Computed values

## SrAgGe3 [I4mm, tetragonal]
PBEsol results
remark: without LO-TO splitting
highest zone-center phonon frequency: 210 cm-1

## PdPt2Bi2 [R-3m, rhombohedral], +2% biaxial strain parallel to (0001)
SevenNet-0 (machine-learned potential) results
remark: without LO-TO splitting
highest zone-center phonon frequency: 137 cm-1

## LiSrP [P-6m2]
HSE06 results
calculated band gap: 1.44 eV

## MgCd2Zn5S8 [P3m1, trigonal]
r2SCAN results
formation energy: -1.01 eV/atom

## HfPdPb [F-43m, cubic]
r2SCAN results
remark: doubtful: two programs disagree under PBEsol
calculated band gap: 0.37 eV

## Y2NaAgS4 [Pm, monoclinic]
PBEsol results
remark: doubtful: the cell and its end members may not have kept one structure
energy of mixing from YAgS2 and YNaS2 in the P2/m structure: 10.95 meV/atom

## Co2Fe3 [C2/m, monoclinic], -2.4% biaxial strain parallel to (001)
r2SCAN results
longest distance from Fe to its first shell of neighbours: 2.500 Å
strain normal to the (001) plane: 1.720 %

## cinnabar-type HgSe, +1.5% biaxial strain parallel to (11-20)
MACE-MPA-0+D3(BJ) (machine-learned potential) results
remark: without LO-TO splitting
highest zone-center phonon frequency: 205 cm-1
experimental value: unstrained HgSe (F-43m): highest zone-centre phonon 133 cm⁻¹ (90 K, Raman scattering)

## SnS [Pnma, orthorhombic]
MS0 results
calculated smallest direct gap: 1.239 eV
experimental value: smallest direct gap 1.3 eV (orthorhombic, bulk)

## Eu2PdCuP2 [P-6m2, hexagonal]
r2SCAN results
formation energy: -1.14 eV/atom

## ScNb2Mn3 [P4/mmm]
HSE06 results
remark: doubtful: the run may have ended in a false, metastable or unconverged electronic or spin state
net magnetic moment: 0.57 μB/atom

## Ba2AuSb [P4/mmm, tetragonal]
rVV10 results
remark: doubtful: it includes the strain energy of another functional's geometry
formation energy: -0.93 eV/atom

## ZrSc7Bi4 [I-42m, tetragonal]
PBEsol results
remark: without LO-TO splitting
highest zone-center phonon frequency: 265 cm-1

## MgZrN2 [I4_1/amd, tetragonal], -3% biaxial strain parallel to (001)
PBEsol results
energy relative to the unstrained cell: 31.42 meV/atom
mean in-plane stress, positive in tension: -15.55 GPa

## BiSAt [P2_1/m, monoclinic]
BEEF-vdW results
volume: 40.8 Å³/atom

## SrAu4In [F-43m, cubic]
r2SCAN results
density: 12.86 g/cm³
mean distance to the nearest neighbour: 2.984 Å
lattice constant a: 7.997 Å
mean distance from the Au site to its 6 nearest neighbours: 2.828 Å

## YLu3B4 [Cm, monoclinic]
WC results
remark: doubtful: it includes the strain energy of another functional's geometry
energy of mixing from YB and LuB in the Cmcm structure: 4.590 meV/atom

## La2Rh2Ag [P2/m, monoclinic], -2.4% biaxial strain parallel to (001)
HSE06 results
calculated band gap: 0.00 eV

## Zn4OTe3 [P-43m, cubic], -1.5% biaxial strain parallel to (001)
r2SCAN+SOC results
energy relative to the unstrained cell: 2.388 meV/atom
mean in-plane stress, positive in tension: -1.113 GPa

## AuNi2Sn [P4/mmm, tetragonal]
LDA results
formation energy: -0.14 eV/atom

## ZrV2N3 [P4/nmm, tetragonal]
PET-OMat-S (machine-learned potential) results
volume: 10.2 Å³/atom

## Zr4PN3 [Pm-3m, cubic]
LDA results
longitudinal speed of sound in a polycrystal: 7.713 km/s
transverse speed of sound in a polycrystal: 4.471 km/s
elastic Debye temperature: 626.8 K

## Mg2Zn2SnGeO8 [C2/m, monoclinic]
HSE06 results
formation energy: -2.00 eV/atom

## Mo2RuNi [Cmmm]
r2SCAN results
density: 10.57 g/cm³
mean distance to the nearest neighbour: 2.676 Å
lattice constant a: 5.351 Å
lattice constant b: 7.577 Å
lattice constant c: 2.724 Å
mean distance from the Ru site to its 12 nearest neighbours: 2.693 Å